Calculated properties

## La6P2N [P21/c]
r²SCAN+rVV10 results
ωp: 1.50 eV
root mean square (RMS) electron velocity on the Fermi surface: 1.82 ×10⁵ m/s
electrical resistivity times electron MFP: 42.9 ×10⁻¹⁶ Ω m²
smallest principal plasma frequency: 1.35 eV
largest intraband plasma frequency: 1.62 eV
resistivity–mean free path product along the best axis: 38.7 ×10⁻¹⁶ Ω m²

## TlMo3O8 [C2/m]
HSE results
calculated direct gap Eg^dir: 2.40 eV

## CaCmV2O6 [Pc]
r²SCAN+U results
calculated band gap: 0.5 eV

## CrP2O7 [P21/c]
r²SCAN+U results
nearest-neighbour bond length d(P–O): 1.52 Å
nearest-neighbour bond length d(Cr–O): 1.88 Å

## C4H16Br3CeO4 [P-1]
r²SCAN+rVV10 results
dE_g/dP: -10.1 meV/GPa
calculated derivative of the band gap with respect to ln V: 0.13 eV
calculated V(∂Eg^dir/∂V): 0.09 eV
inverse volume compressibility: 12.9 GPa

## Na6Be8O11 [P-1]
r²SCAN results
stiffness coefficient c24: 8.6 GPa
stiffness coefficient c25: 0.5 GPa
stiffness coefficient c26: -37.5 GPa
stiffness coefficient c34: 16.9 GPa
stiffness coefficient c35: 34.2 GPa
stiffness coefficient c36: 3.4 GPa

## Y2MgIn [P4/mmm]
r²SCAN results
main component Vzz of the EFG tensor at Y: -0.13 ×10²¹ V/m²
yttrium electric field gradient (EFG) asymmetry parameter: 0.00
main component Vzz of the EFG tensor at Mg: 1.06 ×10²¹ V/m²
magnesium electric field gradient (EFG) asymmetry parameter: 0.00
magnitude of CQ(Mg): 5.12 MHz
highest NQR transition frequency for Mg: 1.54 MHz

## TiV3C2As2 [P3m1]
r²SCAN results
DOS at EF: 0.32 per eV per atom

## La2Pd3PtAs4 [P-4m2]
r²SCAN results
avg. Bader charge (La): 1.66 e
avg. Bader charge (Pd): -0.43 e
avg. Bader charge (Pt): -0.74 e
avg. Bader charge (As): -0.32 e

## CaS2O3·6H2O [P-1]
r²SCAN+rVV10 results
ΔEf: -1.3 eV/atom

## MgInSn3 [Ama2]
r²SCAN results
bare Drude plasma energy: 3.08 eV
lowest principal unscreened plasma frequency: 2.05 eV
lowest plasmon energy: 12.56 eV
LSPR quality factor −ε′/ε″ (λ = 633 nm): 0.14
solar absorptance at zero transmittance: 36 %
visible transmittance T_vis at a film thickness of 10 nm: 13 %

## La3Ag2Sn4 [C2/m]
r²SCAN results
avg. Bader charge (La): 1.48 e
avg. Bader charge (Ag): -0.62 e
avg. Bader charge (Sn): -0.80 e

## C10H12CuN4O6S2 [P-1]
r²SCAN+rVV10 results
formation energy relative to the convex hull: 211 meV atom⁻¹
cohesive energy: 4.73 eV/atom
mass per unit volume: 1.94 g/cm³

## SrCaMgSi2O7 [P21]
r²SCAN results
stiffness coefficient c44: 60.4 GPa
stiffness coefficient c55: 40.8 GPa
stiffness coefficient c66: 33.0 GPa
stiffness coefficient c15: 4.2 GPa
stiffness coefficient c25: 2.0 GPa
stiffness coefficient c35: -0.3 GPa

## Sr2LaNpO6 [P21/c]
r²SCAN results
nearest-neighbour bond length d(Np–O): 2.12 Å
nearest-neighbour bond length d(La–O): 2.40 Å
nearest-neighbour bond length d(Sr–O): 2.48 Å

## V3Ir2Ga3 [P-62m]
r²SCAN results
main component Vzz of the EFG tensor at V: 6.12 ×10²¹ V/m²
vanadium electric field gradient (EFG) asymmetry parameter: 0.41
magnitude of CQ(V): 7.70 MHz
highest NQR transition frequency for V: 1.62 MHz
main component Vzz of the EFG tensor at Ga: -8.13 ×10²¹ V/m²
gallium electric field gradient (EFG) asymmetry parameter: 0.38

## CsAg3Cl4 [Cmmm]
r²SCAN+rVV10 results
main component Vzz of the EFG tensor at Cs: 4.88 ×10²¹ V/m²
cesium electric field gradient (EFG) asymmetry parameter: 0.30
magnitude of CQ(Cs): 0.405 MHz
highest NQR transition frequency for Cs: 0.086 MHz
main component Vzz of the EFG tensor at Cl: 8.37 ×10²¹ V/m²
chlorine electric field gradient (EFG) asymmetry parameter: 0.97

## Ca2BiF [P21/c]
r²SCAN+rVV10 results
V/N: 26 Å3/atom

## Y2Au3Zn6 [P-62m]
r²SCAN results
main component Vzz of the EFG tensor at Y: -2.80 ×10²¹ V/m²
yttrium electric field gradient (EFG) asymmetry parameter: 0.00

## MoPt2Cu [Pmmm]
r²SCAN results
net spin moment: 0.0 Bohr magnetons per atom

## BaLuCuFeO5 [P4mm]
HSE results
largest magnitude of the magnetisation integrated over one Fe-centred atomic sphere: 3.77 μB
largest magnitude of the magnetisation integrated over one Cu-centred atomic sphere: 0.67 μB
largest magnitude of the magnetisation integrated over one O-centred atomic sphere: 0.22 μB

## Ba2CaCuSb2F14 [C2/c]
r²SCAN results
μ_Cu: 0.76 μB

## NiPt2Cu [P4/mmm]
r²SCAN results
bulk modulus B: 223 GPa

## Y6Rh2Ag [Immm]
r²SCAN results
ΔEf: -0.5 eV/atom

## C13H13AgN6O4 [P-1]
r²SCAN+rVV10 results
main component Vzz of the EFG tensor at Ag: 13.9 ×10²¹ V/m²
silver electric field gradient (EFG) asymmetry parameter: 0.81

## YSc2Ir3 [P4/mmm]
r²SCAN results
stiffness coefficient c11: 246 GPa
stiffness coefficient c12: 90.5 GPa
stiffness coefficient c13: 145 GPa
stiffness coefficient c33: 229 GPa
stiffness coefficient c44: 73.6 GPa
stiffness coefficient c66: 70.8 GPa

## HfNbN2 [Pbcm]
r²SCAN results
calculated band gap: 0.0 eV

## Mg3Ni4Ge4 [Immm]
r²SCAN results
3d orbital population per Ni atom (occupied states): 8.9
nickel 3d band centre (filled states only, Fermi level at zero): -2.05 eV
4s orbital population per Ge atom (occupied states): 1.6
germanium 4s band centre (filled states only, Fermi level at zero): -9.16 eV
4p orbital population per Ge atom (occupied states): 3.5
germanium 4p band centre (filled states only, Fermi level at zero): -3.58 eV

## KBiGeTe3 [P3m1]
r²SCAN+rVV10 results
in-plane (ab) hole effective mass: 0.81 m0
c-axis hole effective mass: 3.7 m0

## Sr2MnNi3Ge4 [P-4m2]
r²SCAN results
ΔEf: -0.5 eV/atom

## YCo4Zn8 [I4/mmm]
r²SCAN results
μ_Co: 1.55 μB

## YAuPb [F-43m]
r²SCAN results
V/N: 26 Å3/atom
measured: volume = 25.39 Å³/atom (diffraction)